According to PBE, GaAlP2 (No. 115) has a mass per unit volume of 3.156 g/cc, a mean nearest-neighbour (NN) spacing of 2.383 Å, a unit cell dimension a of 3.897 Å, a lattice constant c of 10.99 Å and a mean distance between the aluminum site and the 4 closest atoms of 2.382 Å.
At the LDA level, LiH2AlCO5 (No. 74) shows a mass per unit volume of 2.442 g/cc, a mean nearest-neighbour (NN) spacing of 1.313 Å, a unit cell dimension a of 5.504 Å, a lattice constant b of 6.704 Å, a lattice constant c of 9.431 Å and a mean distance between the lithium site and the 6 closest atoms of 2.276 Å.
According to PBE, GaNb2C MAX phase (No. 194) has a mass per unit volume of 7.632 g/cc, a mean nearest-neighbour (NN) spacing of 2.348 Å, a unit cell dimension a of 3.143 Å, a lattice constant c of 13.61 Å and a mean distance between the gallium site and the 12 closest atoms of 2.993 Å. Experimentally, it has a density of 7.73 g/cm³ and a = 3.13 Å (H phase (Cr2AlC type)).
At the PBEsol level, Pt shows a mass per unit volume of 21.60 g/cc, a mean nearest-neighbour (NN) spacing of 2.768 Å, a unit cell dimension a of 3.915 Å and a mean distance between the platinum site and the 12 closest atoms of 2.768 Å. In experiments on it, the density is 21.5 g/cm³ (fc cubic, 293 K) and a = 3.924 Å (fcc).